Computed values

[HSEsol] rhombohedral SbTe₃Tl₃ [R3m]: computed direct band gap = 0.68 eV, ρ = 7.60 g/cc, decomposition energy (negative if stable) = 44 meV atom⁻¹
[HSE06 hybrid DFT] orthorhombic Cs₂O₇PbTa₂ [Fmm2]: computed direct band gap = 4.68 eV
[r2SCAN meta-GGA] tetragonal CaMnN [P4₂/mmc]: heat of formation = -0.80 eV/atom
[r²SCAN+rVV10] monoclinic ordered Hg₀.₅Cd₀.₅Se [C2/c]: heat of formation = -0.47 eV/atom
[HSE06 hybrid DFT] calcite LuBO3 [R-3c]: heat of formation = -3.20 eV/atom
[r2SCAN meta-GGA] cubic CrRh₂Sn [Fm-3m]: modulus of rigidity = 59 GPa, modulus of elasticity in tension = 159 GPa
[DFT (PBE)] PbCu2O4 [I41/a]: net magnetization = 0.00 μB per atom
[DFT (PBE)] BaCrS2 [Cmcm]: heat of formation = -1.34 eV/atom
[HSE06 hybrid DFT] rhombohedral O₂RbTl [R-3m]: computed direct band gap = 2.17 eV
[HSE06 hybrid DFT] LaOBr [P4/nmm]: computed direct band gap = 5.49 eV, ρ = 5.52 g/cc, decomposition energy (negative if stable) = -142 meV atom⁻¹; vs experimental value: optical gap 5.35 eV (powder, diffuse reflectance edge), density 6.11 g/cm³ (PbFCl type, X-ray density from lattice constants, X-ray diffraction)
[r²SCAN+U] orthorhombic Li₂MnO₄Si [Pmn2₁]: heat of formation = -2.63 eV/atom
[HSE06 hybrid DFT] monoclinic BrClPd [Pc]: computed bandgap energy = 1.79 eV
[r2SCAN meta-GGA] RbLu2AsS2 [P-3m1]: heat of formation = -1.96 eV/atom
[r2SCAN meta-GGA] Li2CdGe [Fm-3m]: ρ = 5.08 g/cc, decomposition energy (negative if stable) = 77 meV atom⁻¹, cohesive energy per atom = 2.28 eV/atom, total density of states (TDOS) at EF = 0.32 per eV per atom
[r2SCAN meta-GGA] tetragonal AsAu₂Cs [I4₁/amd]: computed direct band gap = 1.77 eV
[DFT (PBE)] orthorhombic AlNa₅O₄ [Pmmn]: computed bandgap energy = 2.38 eV
[r2SCAN meta-GGA] orthorhombic Mn₆O₁₂PdSr [Immm]: net magnetization = 1.10 μB per atom
[r²SCAN+rVV10] Cs2AgMoCl6 [Fm-3m]: maximum atomic magnetic moment μ_max = 2.06 Bohr magnetons, Js = 0.00 T, ferromagnetic stabilization energy relative to the lowest competing magnetic order = -4 meV per magnetic atom
[HSE06 hybrid DFT] Ca2HfO4 [Pbam]: computed bandgap energy = 5.47 eV
[r2SCAN meta-GGA] trigonal H₂La₂Se [P-3m1]: modulus of rigidity = 36 GPa, modulus of elasticity in tension = 92 GPa
[r2SCAN meta-GGA] orthorhombic Ag₅O₉S₂ [Imm2] (remark: the magnetic order is undecided): net magnetization = 0.00 μB per atom
[r²SCAN with spin-orbit coupling] monoclinic O₅Tl₄W [P2₁]: Eg (r2SCAN+SOC) = 2.63 eV
[PBEsol+DMFT at 600 K with a fixed double counting, paramagnetic] orthorhombic FeSiTa [Pnma], double counting: fixed, kelvin: 600: PM-state E_gap (DMFT) = 0.0 eV, mass enhancement m*/m from DFT+DMFT = 2.2, γ_DMFT per f.u. = 21.5 mJ/(mol K²), largest long-lived local moment along one axis in paramagnetic DMFT = 0.9 Bohr magnetons, largest instantaneous local magnetic moment along one axis from DMFT = 1.90 Bohr magnetons
[r2SCAN meta-GGA] tetragonal Mo₃V [P4/mmm], (001)-oriented surface: E_surf = 3.66 J m⁻²
[DFT (PBE)] tetragonal Nb₅O₉Sr₂ [P4/mmm]: heat of formation = -2.54 eV/atom
[HSE06 hybrid DFT] cubic K₂O [Fd-3m]: heat of formation = -0.88 eV/atom; vs experimental value: K2O (cubic, Fm-3m): formation enthalpy -363 kJ/mol
[r2SCAN meta-GGA] tetragonal BeCrN₄Sr₂ [I-4]: ρ = 4.64 g/cc, cohesive energy per atom = 4.65 eV/atom
[r2SCAN meta-GGA] SrNiPd4Ge3 [Cmcm]: ρ = 8.28 g/cc, cohesive energy per atom = 4.42 eV/atom, total density of states (TDOS) at EF = 0.39 per eV per atom
[r²SCAN+rVV10] cubic F₂Hg₃Se₂ [I2₁3]: volume = 20.4 A^3/atom
[r²SCANh] tetragonal BaO₃Ti: computed direct band gap = 3.55 eV, ρ = 6.01 g/cc, decomposition energy (negative if stable) = -38 meV atom⁻¹; vs experimental value: smallest direct gap 3.05 eV (298 K, optical absorption), density 6.1 g/cm³ (filler, printed as specific gravity)
[r2SCAN meta-GGA] Cs3Mn2Fe4As6 [Fmmm]: heat of formation = -0.49 eV/atom
[r2SCAN meta-GGA] PaN2 [C2/m]: ρ = 10.72 g/cc, decomposition energy (negative if stable) = 92 meV atom⁻¹, cohesive energy per atom = 6.95 eV/atom